Computed values

rigid-ion Morse (force field) predicts that tetragonal Zn2SiO4 in I4/mmm (remark: without LO-TO splitting) has a top zone-centre optical mode of 884 cm^-1. PET-OMat-S (machine-learned potential) gives monoclinic NbInBi in Cc (remark: without LO-TO splitting) a top zone-centre optical mode of 207 cm^-1. PET-MAD-S 1.6 (machine-learned potential) gives trigonal Hg6S2Se3Te in P3m1 (on the lattice of Cd6S2Se3Te) a Hill-averaged shear modulus G_H of 12.22 GPa, a VRH Young's modulus of 34.08 GPa, a C11 of 71.27 GPa, a C12 of 47.76 GPa, a C13 of 40.86 GPa and a C33 of 84.94 GPa. PBE+D3(BJ) predicts that monoclinic HfPtS4 in P2/m (-3% uniaxial strain along [001]) has a m_h* (harmonic average over directions) of 0.530 m0, a strain energy per atom of 5.533 meV/atom and an axial stress under uniaxial loading (tensile positive) of -2.892 GPa. PET-OMAD-S (machine-learned potential) predicts that trigonal CSi5 in P3m1 has a formation energy from the elements of 0.24 eV/atom. DFT-HSE06 gives orthorhombic SnPb2S3 in Immm (+3% biaxial strain in the (001) plane) a theoretical direct gap E_g,dir of 0.392 eV. DFT-r2SCAN gives L10 PtMn (-1% biaxial strain in the (110) plane) (remark: not the ground state) a total magnetic moment per atom of 2.22 μB per atom. TPSS predicts that TiIrO4 in Cmmm (+2% uniaxial strain along [001], other dimensions held) has a D(E) averaged from about 0.2 eV below to about 0.2 eV above E_F of 0.381 states/eV per atom. r2SCAN+D3(BJ) gives rhombohedral MgZnNBr in R3m (at 1.5 GPa) a mean atomic volume of 14.5 Å³ per atom. DFT (LDA) gives α-AuSe in C2/m (started as C2/m (form 2)) (remark: doubtful: it includes the strain energy of another functional's geometry) a relative energy E_rel vs. the C2/m (form 1) polymorph of 8.71 meV/atom. DFT (LDA) gives orthorhombic ordered SnSe0.5Te0.5 in Amm2 a mean atomic volume of 27.8 Å³ per atom. SevenNet-0 (machine-learned potential) predicts that rhombohedral KBiTe2 in R-3m (on the lattice of TlBiTe2) has a bulk modulus B_0 of 29 GPa. DFT-r2SCAN gives monoclinic Ba2LaNbO6 in C2/m a mean atomic volume of 16.2 Å³ per atom. As measured, it has a volume of 15.61 Å³/atom (300 K, diffraction). LDA (VWN) predicts that hexagonal LaAgO2 in P-6m2 has a density of states at the Fermi level of 0.082 states/eV per atom. DFT-PBE predicts that WTeMoO9 in P3m1 has a mean atomic volume of 13.9 Å³ per atom. DFT-PBEsol gives orthorhombic Ta2P3 in Pnma a formation energy from the elements of -0.65 eV/atom.